Computed values

Task: estimate the MACE-MPA-0 (machine-learned potential) result for CdZnSn4O10 (Amm2, orthorhombic) (ε_biax = +2% in the (010) plane).
Answer: volume 14.4 Å³/atom

Measurements on Sr2Mn2O5 (Pbam) find a volume of 12.58 Å³/atom (diffraction).
Task: estimate the LDA result for Sr2Mn2O5 (P4/mmm) (no spin).
Answer: volume 11.3 Å³/atom

Q: What does PBE give for Ta2WCN2 (Pm, monoclinic) (ε_biax = +2.4% in the (010) plane)?
A: The volume is 11.9 Å³/atom.

Q: What does PBEsol give for Li2La2Ti3S10 (I4/mmm, tetragonal) (at a pressure of 4 GPa)?
A: The volume is 17.9 Å³/atom.

Task: estimate the MACE-MPA-0 (machine-learned potential) result for BaPbTi2O6 (Pmm2, orthorhombic).
Answer: volume 14.0 Å³/atom

Measurements on K2SnCl6 (P4/mnc) find a volume of 27.61 Å³/atom (diffraction).
Q: What does PBEsol give for tetragonal K2SnCl6?
A: The volume is 27.5 Å³/atom.

Task: estimate the rigid-ion Morse (force field) result for MgZn5O6 (R3) (at 2 GPa).
Answer: volume 11.5 Å³/atom

Q: What does LDA give for ZrMo2N3 (P6322) (-2.4% biaxial strain in the (11-20) plane)?
A: The volume is 10.1 Å³/atom.

Task: estimate the PET-MAD-S 1.6 (machine-learned potential) result for Ga3NPAs (Cm, monoclinic) (ε_biax = -0.5% in the (001) plane).
Answer: volume 17.5 Å³/atom

Q: What does PBE give for MnNi3Ge2 (Pnma)?
A: The volume is 12.7 Å³/atom.

Q: What does PET-OMAD-S (machine-learned potential) give for NbW5 (Cmmm, orthorhombic)?
A: The volume is 16.0 Å³/atom.

Task: estimate the PBEsol result for HfZrN2 (Pmmn, orthorhombic) (ε_biax = -2% in the (001) plane).
Answer: volume 11.3 Å³/atom

Q: What does PBE+U give for SrVGe2O7 (Cmcm, orthorhombic)?
A: The volume is 14.4 Å³/atom.

In the lab, unstrained CaIrO3 (Cmcm) shows a volume of 11.30 Å³/atom (100 K, diffraction).
Q: What does PBE give for CaIrO3 (Cmcm) (-1% biaxial strain in the (001) plane)?
A: The volume is 11.5 Å³/atom.

Measurements on SrGe2 (P-3m1) find a volume of 25.11 Å³/atom (diffraction).
Task: estimate the MACE-MPA-0 (machine-learned potential) result for SrGe2 (I4/mmm, tetragonal).
Answer: volume 29.4 Å³/atom

Q: What does PBEsol give for TaMo (Cmmm, orthorhombic)?
A: The volume is 16.3 Å³/atom.